Experiment gives Mn2O3 (Pbca) an ordered moment of 3.5 μB (for Mn, 2 K, neutron powder diffraction). At the DFT-HSE06 level, rhombohedral Mn2O3 [R-3, no. 148] shows a highest Mn on-site moment magnitude within atom-centered spheres of 4.49 μ_B.
At the DFT-HSE06 level, monoclinic CrICl2 [C2/m, no. 12] shows a highest Cr on-site moment magnitude within atom-centered spheres of 2.84 μ_B.
According to DFT-HSE06, cubic CeNiF6 [Fm-3m, no. 225] has a highest Ni on-site moment magnitude within atom-centered spheres of 1.76 μ_B.
At the DFT-HSE06 level, tetragonal Ca2CrNbO6 [I4/m, no. 87] shows a highest Cr on-site moment magnitude within atom-centered spheres of 2.39 μ_B.